Calculated properties

At the r2SCAN level, a Ba2Ca(BO3)2(001) slab [C2/m] shows a surface energy γ of 0.42 J m-2.
According to r2SCAN, AcPd2Ge2 [C2/c] has an enthalpy of formation of -0.80 eV/atom.
According to isotropic Eliashberg theory in PBEsol, CaZrAs2 [R-3m] has a superconducting critical temperature Tc from the isotropic Eliashberg equations of 0.0 K.
At the r2SCAN+rVV10 level, Pd3Bi2S2 [I2_13] shows a degree of current spin polarization (negative when minority-spin dominated) of 0.00 %, an RMS Fermi velocity vF,rms of 6.72 10⁵ m/s, a minimum directional plasma frequency of 3.45 eV, a ρλ product of 28.9 10⁻¹⁶ Ω m², a ρλ figure of merit along the optimum axis of 28.9 10⁻¹⁶ Ω m² and a ρλ figure of merit along the least favorable axis of 28.9 10⁻¹⁶ Ω m².
According to r2SCAN, PdCd2Ga [P6_3/mmc] has a modulus of rigidity of 42 GPa and an E of 110 GPa.
According to DD-r2SCANH with spin-orbit coupling, clinopyroxene zinc metasilicate [C2/c] has a DD-r²SCANH Eg(min. direct) − Eg(fundamental) of 0.15 eV.
At the r2SCAN level, a MgCd3S4(010) slab [Pmn2_1] shows a surface energy γ of 0.45 J m-2.
At the HSE06 level, Ca3In4O9 [Cmm2] shows an enthalpy of formation of -1.98 eV/atom.
At the r2SCAN level, a GeSi3(101) slab [P-4m2] (remark: may be polar) shows a surface energy γ of 1.49 J m-2.
According to Boltzmann equation in the hybrid HSE06, with Zn's mass set to 24.3, Mg3ZnTe4 [I-42m] (temperature: 300, grain: 20, mass of: Zn, mass: 24.3) has a κl,avg (grain size 20 nm, T = 300 K, BTE/HSE06, mass of one species changed) of 2.48 W/(m K).
According to derived from AMSET without the carriers' screening of phonons (r2SCAN's bands fitted to HSE06's, with spin-orbit coupling), and from the phonons' Boltzmann equation (r2SCAN+rVV10), Sr5Sn2P6 [Pbam] has a dimensionless figure of merit at 600 K, optimized over hole concentration, with the phonon thermal conductivity scaled from 300 K of 0.288.
According to Boltzmann equation in r2SCAN, with Ca's mass set to 150, CaZnOS [P63mc] (temperature: 300, grain: 20, mass of: Ca, mass: 150.0) has a share of κ_lat due to interband phonon tunnelling at 300 K (r2SCAN, Boltzmann equation, mass substitution on one element) of 0.92 %, a 4-phonon to total scattering rate ratio τ_4ph⁻¹/τ_tot⁻¹ for heat-carrying modes with one element's mass rescaled (phonon BTE, r2SCAN, 300 K) of 9.7 %, a mean free path above which phonons carry half of the heat at 300 K (Boltzmann transport equation, r²SCAN, altered mass for one element) of 35.6 nm, a κph,a (300 K, r2SCAN BTE, modified mass for one atomic species) of 6.92 W/(m K), a κL along b at 300 K (r2SCAN, phonon BTE, modified mass for one element) of 6.92 W/(m K) and a κph ∥ c (300 K, phonon BTE, DFT-r2SCAN, modified mass for one element) of 5.92 W/(m K).
According to Boltzmann equation in r2SCAN+rVV10, with Cd's mass set to 200.6, Cd4BeIn2Te8 [I-4m2] (temperature: 300, mass of: Cd, mass: 200.6) has an average lattice thermal conductivity at 300 K (BTE, r2SCAN) with the atomic mass of one element changed of 2.25 W/(m K), a r2SCAN Boltzmann-transport lattice thermal conductivity κl along the best-conducting direction at 300 K after mass substitution on one element of 2.32 W/(m K), a minimum over directions of the lattice thermal conductivity κl at 300 K from r2SCAN Boltzmann transport with mass substitution on one element of 2.21 W/(m K), a ratio of κph along the most conductive direction to that along the least conductive at 300 K with one element assigned a different mass (Boltzmann transport, r²SCAN meta-GGA) of 1.05, an isotopically pure average lattice thermal conductivity at 300 K (r2SCAN, BTE, one element's mass changed) of 2.28 W/(m K) and a mean relative phonon linewidth at 300 K (BTE, r2SCAN, one element's mass changed) of 1.76 %.
According to PBEsol, Mg2VRh5B2 [P4/mbm] has an enthalpy of formation of -0.54 eV/atom.
According to AMSET without the carriers' screening of phonons (r2SCAN's bands fitted to HSE06's, with spin-orbit coupling), Bi2TeS2 [R3m] has an AMSET-calculated electron mobility μe at 600 K of 56 cm²/(V s), a maximum n-type power factor at 600 K (AMSET) of 4.1 μW/(cm K²), an AMSET thermopower at n = 10¹⁹ cm⁻³ and T = 600 K of -203 uV/K, a maximum n-type thermoelectric figure of merit at 600 K for an assumed κL of 0.19, an AMSET electron mobility along the second-best axis at 600 K of 74 cm²/(V s) and a polar optical phonon scattering rate of electrons in the pure crystal at 600 K of 109.4 per ps.
At the r2SCAN level, BaRh2Zn3 [Cmcm] shows an average volume per atom of 19.4 Å³ per atom.
According to r2SCAN+U, majindeite (Mg2Mo3O8) has a four-phonon scattering fraction for heat-carrying modes at 300 K from the Boltzmann transport equation with r2SCAN+U of 2.0 %.
At the PBEsol level, ZrGeTe [P4/nmm] shows a room-temperature resistivity of 33.7 uOhm cm. As measured, it has a resistivity of 50 μΩ cm (tetragonal ZrSiS-type (PbFCl-type), single crystal, in the basal plane, 300 K, four-point ac resistivity).
At the HSE06 level, ZnAl2GeN4 [Pmn2_1] shows an enthalpy of formation of -0.89 eV/atom.
According to BSE on r2SCAN, BiSbTe2S [R3m] has a S K-edge linear dichroism of 0.11 Mb and an E_CBM − E_peak for the first S K-edge XANES peak (BSE) of -1.8 eV.
At the HSE06 level, Mo2O3 [R-3c] shows a calculated bandgap of 0.39 eV.
According to r2SCAN, FeSiB [C2/m] has a spectral width of the hyperbolic region of 0.00 eV, a C* of 2, a lightness index L* of 76, a colour coordinate a* of 0.00, a b* component in CIE L*a*b* color space of 1.4 and a lowest plasma energy ħω_p over all polarisations of 0.78 eV.
According to r2SCAN, Sc2ZrO5 [Cmc2_1] has an average volume per atom of 13.5 Å³ per atom.
At the G₀W₀@r2SCAN level, Rh2TiGe [I4/mmm] shows an excited-electron lifetime at 2 eV from one-shot GW of 4.6 fs, an inelastic mean free path of electrons at 2 eV from one-shot GW of 1.5 nm, an inelastic mean free path of electrons at 5 eV from one-shot GW of 1.1 nm, an inelastic lifetime τ of 2 eV holes in the G0W0 approximation of 12.1 fs and an inelastic scattering length of holes at 2 eV in the G0W0 approximation of 3.9 nm.